DFT results

Compound; Symmetry; Functional; Remark; Result; experiment
IrPTe; P213; DFT-LDA; -; "stiffness matrix element C44 94.64 GPa; νH 0.251; longitudinal sound velocity vl (polycrystalline) 5.612 km s⁻¹; polycrystalline transverse sound velocity 3.234 km s⁻¹; θD from elastic constants 407.4 K"; -
MgZn2In2O6; R3m; MACE-MPA-0 (machine-learned potential); -; "stiffness matrix element C44 48.18 GPa; νH 0.335; longitudinal sound velocity vl (polycrystalline) 5.803 km s⁻¹; polycrystalline transverse sound velocity 2.889 km s⁻¹; θD from elastic constants 407.8 K"; -
strontia; No. 194; PET-OMAD-S (machine-learned potential); -; "stiffness matrix element C44 35.96 GPa; νH 0.264; longitudinal sound velocity vl (polycrystalline) 5.403 km s⁻¹; polycrystalline transverse sound velocity 3.059 km s⁻¹; θD from elastic constants 397.5 K"; "SrO (Fm-3m): Poisson's ratio 0.235 (isotropic average of measured elastic constants); SrO (phase not stated): transverse speed of sound 3.548 km/s (160 K, Hill average of single-crystal elastic constants); SrO (rock salt, Fm-3m): longitudinal speed of sound 5.77 km/s (polycrystal), Debye temperature 438.1 K (298 K, from elastic constants, Hill average of single-crystal elastic constants, ultrasonic pulse)"
MgGe3S2Se2; No. 166; MACE-MPA-0 (machine-learned potential); -; "stiffness matrix element C44 43.87 GPa; νH 0.290; longitudinal sound velocity vl (polycrystalline) 4.875 km s⁻¹; polycrystalline transverse sound velocity 2.649 km s⁻¹; θD from elastic constants 318.1 K"; -
LaIrAs2; R-3m; PET-MAD-S 1.6 (machine-learned potential); -; "stiffness matrix element C44 60.75 GPa; νH 0.268; longitudinal sound velocity vl (polycrystalline) 4.226 km s⁻¹; polycrystalline transverse sound velocity 2.378 km s⁻¹; θD from elastic constants 287.6 K"; -
stannite-type copper zinc tin selenide; -; PET-OMAD-S (machine-learned potential); -; "stiffness matrix element C44 34.46 GPa; νH 0.331; longitudinal sound velocity vl (polycrystalline) 4.069 km s⁻¹; polycrystalline transverse sound velocity 2.046 km s⁻¹; θD from elastic constants 241.5 K"; -
Na2SrPbCl6; R3; PET-OMat-S (machine-learned potential); -; "stiffness matrix element C44 10.65 GPa; νH 0.316; longitudinal sound velocity vl (polycrystalline) 3.291 km s⁻¹; polycrystalline transverse sound velocity 1.707 km s⁻¹; θD from elastic constants 183.6 K"; -
Ti2AgPtGa2; P-6m2; SevenNet-l3i5 (machine-learned potential); -; "stiffness matrix element C44 22.70 GPa; νH 0.423; longitudinal sound velocity vl (polycrystalline) 4.156 km s⁻¹; polycrystalline transverse sound velocity 1.515 km s⁻¹; θD from elastic constants 203.4 K"; -
Zr4C2SbP; No. 187; PET-OMat-S (machine-learned potential); -; "stiffness matrix element C44 101.8 GPa; νH 0.265; longitudinal sound velocity vl (polycrystalline) 6.213 km s⁻¹; polycrystalline transverse sound velocity 3.511 km s⁻¹; θD from elastic constants 452.9 K"; -
CoAu3; No. 123; MACE-MPA-0 (machine-learned potential); not the ground state; "stiffness matrix element C44 43.17 GPa; νH 0.397; longitudinal sound velocity vl (polycrystalline) 3.371 km s⁻¹; polycrystalline transverse sound velocity 1.392 km s⁻¹; θD from elastic constants 184.5 K"; -
Mn5HgS2Te4; No. 156; PET-OMat-S (machine-learned potential); not the ground state; "stiffness matrix element C44 10.06 GPa; νH 0.364; longitudinal sound velocity vl (polycrystalline) 3.099 km s⁻¹; polycrystalline transverse sound velocity 1.433 km s⁻¹; θD from elastic constants 156.0 K"; -
MgScSe2; No. 166; PET-OMat-S (machine-learned potential); -; "stiffness matrix element C44 46.68 GPa; νH 0.263; longitudinal sound velocity vl (polycrystalline) 5.151 km s⁻¹; polycrystalline transverse sound velocity 2.922 km s⁻¹; θD from elastic constants 351.7 K"; -
GaAl5N3As3; No. 156; PET-OMAD-S (machine-learned potential); -; "stiffness matrix element C44 33.09 GPa; νH 0.356; Vickers hardness (empirical model) 4.741 GPa; longitudinal sound velocity vl (polycrystalline) 5.862 km s⁻¹; polycrystalline transverse sound velocity 2.773 km s⁻¹; θD from elastic constants 368.9 K"; -
Ti6Al2O; No. 164; MACE-MPA-0 (machine-learned potential); doubtful: the cell is unstable against strain in DFT; "stiffness matrix element C44 81.48 GPa; νH 0.298; longitudinal sound velocity vl (polycrystalline) 7.588 km s⁻¹; polycrystalline transverse sound velocity 4.068 km s⁻¹; θD from elastic constants 547.6 K"; -
TaPd; No. 129; PET-OMAD-S (machine-learned potential); -; "stiffness matrix element C44 102.6 GPa; νH 0.376"; -
ZrPdAg; No. 129; MACE-MPA-0 (machine-learned potential); -; "stiffness matrix element C44 50.94 GPa; νH 0.334"; -
SnSi7; No. 146; PET-OMAD-S (machine-learned potential); -; "stiffness matrix element C44 47.78 GPa; νH 0.245; Vickers hardness (empirical model) 6.539 GPa; longitudinal sound velocity vl (polycrystalline) 6.120 km s⁻¹; polycrystalline transverse sound velocity 3.559 km s⁻¹; θD from elastic constants 439.5 K"; -
IrNiGe4; No. 123; MACE-MPA-0 (machine-learned potential); -; "stiffness matrix element C44 29.72 GPa; νH 0.388; longitudinal sound velocity vl (polycrystalline) 4.316 km s⁻¹; polycrystalline transverse sound velocity 1.845 km s⁻¹; θD from elastic constants 242.2 K"; -
K2RbLaI6; No. 146; SevenNet-l3i5 (machine-learned potential); -; "stiffness matrix element C44 2.72 GPa; νH 0.383; longitudinal sound velocity vl (polycrystalline) 1.688 km s⁻¹; polycrystalline transverse sound velocity 0.736 km s⁻¹; θD from elastic constants 65.47 K"; -
BaAl2As2; No. 166; PET-OMat-S (machine-learned potential); -; "stiffness matrix element C44 38.12 GPa; νH 0.224; longitudinal sound velocity vl (polycrystalline) 4.854 km s⁻¹; polycrystalline transverse sound velocity 2.896 km s⁻¹; θD from elastic constants 318.1 K"; -
CaSn2S3; No. 139; vdW-DF3-opt2; -; "stiffness matrix element C44 15.92 GPa; νH 0.275; longitudinal sound velocity vl (polycrystalline) 4.793 km s⁻¹; polycrystalline transverse sound velocity 2.672 km s⁻¹; θD from elastic constants 307.4 K"; -
scandium sesquitelluride; No. 167; PET-OMAD-S (machine-learned potential); -; "stiffness matrix element C44 31.42 GPa; max. Γ phonon freq. (computed cell) 264.0 1/cm; νH 0.276; longitudinal sound velocity vl (polycrystalline) 3.818 km s⁻¹; polycrystalline transverse sound velocity 2.124 km s⁻¹; θD from elastic constants 228.5 K"; -
LiAlS2; I-42d; PET-OMat-S+D3(BJ) (machine-learned potential); -; "stiffness matrix element C44 37.12 GPa; νH 0.300; longitudinal sound velocity vl (polycrystalline) 6.264 km s⁻¹; polycrystalline transverse sound velocity 3.349 km s⁻¹; θD from elastic constants 416.3 K"; -
Gd3ScS; No. 221; r²SCAN; -; "stiffness matrix element C44 25.22 GPa; maximum local spin moment 7.302 μB; νH 0.246; longitudinal sound velocity vl (polycrystalline) 4.099 km s⁻¹; polycrystalline transverse sound velocity 2.378 km s⁻¹; θD from elastic constants 251.4 K"; -